We ran DFT-PBEsol on a V_Na⁰ center in NaSi₂N₃ [Cm, No. 8] (periodic cell with 36 atoms) (remark: doubtful: it relaxed to a cell whose proportions differ from the given one's by over 8%) and found that its calculated largest eigenvalue gap in the neighborhood of the Fermi level is 4.222 eV and its calculated occupied-unoccupied gap is 0.000 eV.
We ran PW91 on the (111) surface of LaB6 [Pm-3m] (4.8 Å film) and found that its IP is 4.1 eV.
When Sn₂SeTe [R3̄m, No. 166] is calculated with DFT-PBEsol, the average volume per atom is 29 Å^3/atom.
When a sheet of HfSe3 is calculated with DFT-PBE, the ω_max(Γ) of the simulation cell is 277.6 cm^-1.
In experiments on bulk HfO2 (monoclinic, P21/c), the band gap is 5.7 eV. When the polar orthorhombic HfO₂(1 0 0) surface [Pca2₁, No. 29] (7.8 Å slab) is calculated with HSE06@PBE, the calculated bandgap energy is 5.9 eV.
When the SnSrO₂(0 1 0) surface [P2₁/m, No. 11] (6.6 Å slab) is calculated with HSE06@PBE, the calculated minimum direct band gap is 3.365 eV.
Experimentally, Nb2O5 (phase not stated) has an electron affinity of 4.25 eV. When the Nb₂O₅(0 1 0) surface [Pmmn, No. 59] (6.5 Å slab) is calculated with DFT-r2SCAN, the electron affinity is 3.8 eV.
In the lab, TaAs (I41md) shows a = 3.437, c = 11.646 Å (tetragonal NbAs-type, 300 K, powder XRD). When TaAs [I4₁md, No. 109] is calculated with DFT (LDA), the unit-cell parameter a is 3.410 Å, the cell length c is 11.53 Å, the density is 12.68 g cm⁻³, the average distance from each atom to its closest neighbor is 2.580 Å and the minimum atomic pair distance r_min is 2.580 Å.
We ran HSE06@PBE on the Au₂O₃(0 1 0) surface [Fdd2, No. 43] (9.6 Å slab) (remark: doubtful: the step to a band edge, which was taken from another method's bands, may not hold here) and found that its electron affinity is 6.3 eV.
We ran DFT-r2SCAN on the (11-20) surface of ScBC [P63/mmc] (4.4 Å film) and found that its calculated bandgap energy is 0.0 eV.
We ran DFT-PBE on the CuNiCo(112̄0) surface [P3m1, No. 156] (5.0 Å slab) and found that its calculated bandgap energy is 0.0 eV.
Measurements on ZnCa2N2 (I4/mmm) find a volume of 16.26 Å³/atom (diffraction). When ZnCa₂N₂ [I4/mmm, No. 139] is calculated with DFT-r2SCAN, the average volume per atom is 16 Å^3/atom.
We ran DFT-PBE on a W_Ti⁰ center in WTiN [P31m, No. 157] (periodic cell with 27 atoms) and found that its average outward relaxation of the first-neighbor shell around the defect is 0.016 Å and its maximum atomic displacement in the host lattice is 0.033 Å.
We ran PBE+D3(BJ) on an isolated sheet of HfSSe [P3m1, No. 156] (N = 5 layers) and found that its IP is 5.7 eV.
When an isolated sheet of Sb₂Se₂Te [R3m, No. 160] (N = 3 layers) is calculated with PBE+D3(BJ) (remark: doubtful: the gap is so narrow that the bands may be crossed or inverted), the calculated bandgap energy is 0.1 eV.
We ran DFT (LDA) on the NbTaCN(0 1 0) surface [Cm, No. 8] (4.5 Å slab) and found that its vacuum work function is 4.0 eV.